r2SCAN run on Ti2MoZr6N3 (C2/m), uniaxial strain ε = -2% along [010] finished: longest center-to-vertex distance in the Mo coordination polyhedron = 2.071 Å, mean lateral strain ε_lat = 0.565 %
PET-OMAD-S (machine-learned potential) run on ZnTiN2 (P3m1) (remark: without LO-TO splitting) finished: top zone-centre optical mode = 700 cm⁻¹
PBEsol run on scheelite LaNbO4 (remark: without LO-TO splitting) finished: top zone-centre optical mode = 792 cm⁻¹; vs measured: LaNbO4 (monoclinic fergusonite, C2/c): highest zone-centre phonon = 803.4 cm⁻¹ (powder, 300 K, Raman spectroscopy)
PBEsol run on NaLiTe (Pnma) (remark: without LO-TO splitting) finished: top zone-centre optical mode = 329 cm⁻¹
r2SCAN run on SrCu2Al3 (P6/mmm) finished: ρ_0λ along c = 15.37 10⁻¹⁶ Ω m²
vdW-DF-C09 run on BaCdAu2Ag (F222) finished: computed bandgap energy = 0.00 eV
PBEsol run on AlTaO4 (F-43m) finished: bulk modulus K = 99 GPa
optPBE-vdW run on Hf2S (P63/mmc), uniaxial strain ε = -1.2% along [11-20] finished: V/N = 19.6 A^3/atom
HSE06 run on In2AlP3 (Imm2) finished: computed bandgap energy = 2.14 eV
HSEsol run on half-Heusler ScAuSn (F-43m), uniaxial strain ε = -2% along [001] finished: computed minimum direct band gap = 1.641 eV
HSE06 run on CaO2 (Cmcm), -3% isotropic strain within the (001) plane finished: V/N = 13.7 A^3/atom
PBEsol run on Os2B3 (P63/mmc) (remark: without LO-TO splitting) finished: top zone-centre optical mode = 751 cm⁻¹
PBEsol run on MgCaSe2 (R3m) finished: static dielectric constant κ = 7.1
vdW-DF run on Pb3Cd2S3Te2 (R3m) finished: computed minimum direct band gap = 1.045 eV
optB88-vdW run on TiIrRhIn (I-4m2), +1% isotropic strain within the (001) plane (remark: without LO-TO splitting) finished: top zone-centre optical mode = 218 cm⁻¹
LC-ωPBE run on CsRbPdH4 (Pmmm) finished: wavenumber of the lowest-lying optical phonon at the Brillouin zone centre (negative if imaginary) = 49.21 cm⁻¹
PBEsol run on YScIn2N4 (P4mm) finished: wavenumber of the lowest-lying optical phonon at the Brillouin zone centre (negative if imaginary) = 84.99 cm⁻¹
r2SCAN run on Lu4SiGe3O14 (R-3m) finished: density = 8.411 g cm⁻³, average nearest-neighbor distance = 1.925 Å, lattice parameter along the a axis = 6.888 Å, c-axis lattice parameter = 16.86 Å, mean distance between the Lu site and its first-shell neighbors = 2.322 Å
PBEsol run on ScGaAl2N4 (Pm) finished: V/N = 11.5 A^3/atom
DD-r2SCANH run on SrCa3S4 (P4/mmm), uniaxial strain ε = -1.5% along [110] finished: computed minimum direct band gap = 4.145 eV
HSEsol run on BaMgCdSb2 (F222) finished: computed bandgap energy = 0.30 eV
PBEsol+U run on Sr2NbSnO6 (I4/m) finished: DOS within ~0.2 eV of E_F = 0.255 states/eV per atom
N12 run on MgHg4STe4 (Imm2), uniaxial strain ε = -3% along [001] finished: computed bandgap energy = 0.00 eV
MACE-MPA-0 (machine-learned potential) run on chalcopyrite CdGeP2 (I-42d), -2% biaxial strain in the (110) plane finished: strain energy = 5.854 meV per atom, mean in-plane stress (negative in compression) = -2.025 GPa